DFT results

Formula, Space group, Theory, Atomic volume [Å3/atom], observed
Pd6Sc3LuY2, "Immm, orthorhombic", PET-OMAD-S (machine-learned potential), 18.9, -
Ni6AuAg3Sn2, P3m1, r²SCAN, 15.8, -
TaRu2In, P4/mmm, GGA-PBEsol, 15.8, -
NbTa6, "R-3, rhombohedral", GGA-PBEsol, 17.6, -
Ga5N3As2, "C2, monoclinic", PET-OMat-S+D3(BJ) (machine-learned potential), 15.3, -
NbTa2Hf9O3, "P-3m1, trigonal", SevenNet-l3i5 (machine-learned potential), 17.4, -
Cu3Ni2Mg, "R-3m, rhombohedral", r²SCAN, 11.8, -
Mg2HgCd2S4Se, "Imm2, orthorhombic", GGA-PBEsol, 19.7, -
PbSiO3, Pm-3m, CAM-B3LYP, 10.2, PbSiO3 (P2/c): volume 14.79 Å³/atom (diffraction)
Hf4VGa3, I4/mcm, r²SCAN, 18.0, -
NbY4N5, "I4, tetragonal", r²SCAN, 13.7, -
BaSr2Au3Zn6Ga3, Fmm2, MACE-MPA-0 (machine-learned potential), 22.1, -
PdPtSi, "Amm2, orthorhombic", PET-OMAD-S (machine-learned potential), 14.1, -
CdSc2, "Fmmm, orthorhombic", GGA-PBEsol, 22.1, -
La4B2O2N3, "Cm, monoclinic", GGA-PBEsol, 14.4, -
Al5NiRu4, "P4/mmm, tetragonal", r²SCAN, 13.0, -